Calculated properties

Compound & Space group & Method & Lattice constant a [Å] & b-axis lattice constant [Å] & Lattice constant c [Å] & expt. \\
\hline
AgBiSCl$_{2}$ & Cmcm, #63 & r2SCAN+D3(BJ) & 3.988 & 13.63 & 8.733 & a = 3.971, b = 13.712, c = 8.824 Å (diffraction, on the paper's own axes) \\